Calculated properties

- IrAl6Si2 (P-62m), (10-10) face, 5.8 Å film: PBEsol calculated band gap 0.00 eV
- Zr8Au (I4/mmm), (101) face, 11.6 Å film: rev-vdW-DF2 calculated band gap 0.00 eV
- Cd2ZnSe3 (P3m1), (11-20) surface, 4.2 Å film: HISS calculated band gap 3.27 eV [measured: bulk Cd2ZnSe3 (alloy, P63mc): band gap 1.99 eV (295 K, photoluminescence)]
- AsSBr (P21/m): r2SCAN+D3(BJ)-ATM calculated band gap 1.44 eV [measured: AsSBr (phase not stated): optical gap 2.67 eV (absorption edge)]
- MnP-type VS, (010) face, 6.3 Å film: HSE06 calculated band gap 0.00 eV
- Cu2SnS3 (Fdd2), (010) face, 17.1 Å film: PBEsol+D3(BJ) (remark: doubtful: the gap is so narrow that the bands may be crossed or inverted) calculated band gap 0.03 eV
- Y6Bi5Te (C2/m), (010) face, 13.2 Å film: PBEsol calculated band gap 0.00 eV
- MoIr2Al (P4/mmm), (110) face, 6.0 Å film: PBEsol calculated band gap 0.00 eV
- Rh (R-3m), (0001) surface, 4.4 Å film: HSE06 calculated band gap 0.00 eV [measured: bulk Rh (Fm-3m): band gap 0 eV (a metal, no gap)]
- SrTi3O7 (P21/m): HSE06 calculated band gap 4.01 eV
- Zr4Ta2Si3C2 (C2): HSE03+SOC calculated band gap 0.00 eV
- Cd2Zn2S3Se (Cm): vdW-DF-cx calculated band gap 1.39 eV
- Ni2Ge (P-62m): optB86b-vdW calculated band gap 0.00 eV
- ZrTi3O8 (Pm): PBEsol calculated band gap 2.62 eV
- Hf3ZrIn3 (P63/m), (0001) face, 5.0 Å film: HSE06 calculated band gap 0.00 eV
- SnGe3 (Pmm2), (110) face, 7.1 Å film, hydrogen-capped: HSE06 calculated band gap 2.02 eV